Al₂BAs₃ (space group Imm2), +0.5% biaxial strain in the (100) plane by hybrid DFT (HSE06) → calculated minimum direct energy gap 1.764 eV, strain energy 0.666 meV per atom, average in-plane stress (σxx + σyy)/2 (tensile > 0) 1.102 GPa
CsRbLi₂Sn₂S₄ (space group Cm) by hybrid DFT (HSE06) (remark: doubtful: it relaxed to a cell whose proportions differ from the given one's by over 8%) → calculated minimum direct energy gap 2.381 eV, reciprocal of the direction-averaged inverse hole effective mass 1.388 m0
YScGa₂N₄ (space group C2/m) by N12-SX → calculated minimum direct energy gap 2.832 eV
MgRuSi2O6 (space group C2/m) by HSE03 → calculated minimum direct energy gap 2.778 eV, reciprocal of the direction-averaged inverse hole effective mass 2.348 m0
RbKSeS (space group P3m1) by hybrid DFT (HSE06) → calculated minimum direct energy gap 2.433 eV
Zn2SnSiAs4 (space group I-42m), -0.8% biaxial strain in the (001) plane by HISS → calculated minimum direct energy gap 1.222 eV, strain energy 1.147 meV per atom, average in-plane stress (σxx + σyy)/2 (tensile > 0) -1.011 GPa
hexagonal GaN, +2.4% uniaxial strain along [1-100], other dimensions held by N12-SX → calculated minimum direct energy gap 3.236 eV; vs lab value: unstrained GaN (P63mc): band gap = 3.34 eV
alpha-CuGaO₂, +1% biaxial strain in the (10-10) plane, other dimensions held by evGW0@PBEsol → calculated minimum direct energy gap 3.372 eV; vs lab value: unstrained CuGaO2 (Pna21): band gap = 1.47 eV (powder, diffuse reflectance absorption edge)
Ga₃P₂Sb (space group Imm2) by DD-r2SCANH → calculated minimum direct energy gap 1.506 eV; vs lab value: Ga3P2Sb (alloy, F-43m): band gap = 1.65 eV (film)
SrMoSe4 (space group I41/a) by DD-r2SCANH → calculated minimum direct energy gap 1.221 eV
Mg₂Pb₂SnS₅ (space group R3m), +2.4% uniaxial strain along [0001] by hybrid DFT (HSE06) → calculated minimum direct energy gap 1.391 eV, strain energy 3.320 meV per atom, σ (uniaxial, tension positive) 2.006 GPa
HP-clinoenstatite MgSiO₃, -2.25% biaxial strain in the (001) plane, other dimensions held by mBJ → calculated minimum direct energy gap 7.127 eV; vs lab value: unstrained MgSiO3 (enstatite, Pbca): band gap = 8.8 eV (300 K, normal-incidence specular reflectance)
CdAlGaSe₃Te (space group P1) by SOGGA → calculated minimum direct energy gap 1.576 eV
Be₂ZnSe₃ (space group Cc), +3.6% biaxial strain in the (001) plane by DD-r2SCANH → calculated minimum direct energy gap 4.041 eV
Zr₂Sn₂PtS₁₀ (space group P3̄m1) by RS-DDH → calculated minimum direct energy gap 1.938 eV
double perovskite Sr2AlTaO6 (space group Fm-3m), at 4 GPa by hybrid DFT (HSE06) → calculated minimum direct energy gap 5.240 eV
SnSi₃ (space group P3m1), +0.75% biaxial strain in the (0001) plane by hybrid DFT (HSE06) (remark: doubtful) → calculated minimum direct energy gap 0.600 eV
Mg₂CdO₃ (space group P3̄m1), -0.8% biaxial strain in the (10-10) plane by hybrid DFT (HSE06) → calculated minimum direct energy gap 3.707 eV
YGa₄AlP₆ (space group P3m1) by hybrid DFT (HSE06) → calculated minimum direct energy gap 2.046 eV
RbKCaSnO4 (space group P2/m), -3% biaxial strain in the (001) plane by HISS → calculated minimum direct energy gap 4.977 eV
Zr₂PbGeS₆Se₂ (space group Cm), at 1.5 GPa by HSE06+D3(BJ) → calculated minimum direct energy gap 1.222 eV
Pb₂SnSe₃ (space group Immm) by hybrid DFT (HSE06) → calculated minimum direct energy gap 0.329 eV; vs lab value: Pb2SnSe3 (alloy, Fm-3m): band gap = 0.1 eV (film, doped, 2 K, infrared Landau-level magneto-spectroscopy)
Cd5S4Se (space group R3m) by hybrid DFT (HSE06) → calculated minimum direct energy gap 1.688 eV
Rb₂NaLiZn₂Se₄ (space group C222) by hybrid DFT (HSE06) → calculated minimum direct energy gap 2.591 eV
LiYSeTe (space group R3m) by TASK → calculated minimum direct energy gap 3.247 eV
BaZnOSe (space group Cmcm) by DFT (LDA) → calculated minimum direct energy gap 1.608 eV
B1 InN, +2.25% shear strain between [110] and [001] by HSE12+SOC → calculated minimum direct energy gap 2.289 eV, strain energy 2.804 meV per atom, tangential stress 3.228 GPa; vs lab value: unstrained InN (P63mc): band gap = 0.7 eV (approximate)
AuBiOSe (space group P4/nmm) by SCAN → calculated minimum direct energy gap 0.622 eV
AcLuS₃ (space group Cmcm), on the lattice of AcLuSe3 by HISS → calculated minimum direct energy gap 2.919 eV
SrMgO₂ (space group P4/nmm), on the lattice of BaMgO2 by B3PW91 → calculated minimum direct energy gap 4.601 eV
CaAl2Si2-type BaCd2As2 (space group P-3m1), at 2 GPa by DFT (LDA) → calculated minimum direct energy gap 0.346 eV; vs lab value: BaCd2As2 (P-3m1) at ambient pressure: band gap = 0.73 eV (powder, photoluminescence)
wurtzite InAs (space group P6₃mc) by SCAN0 → calculated minimum direct energy gap 1.305 eV; vs lab value: InAs (wurtzite, P63mc): band gap = 0.48 eV (nanostructure, 10 K, polarized photocurrent spectroscopy)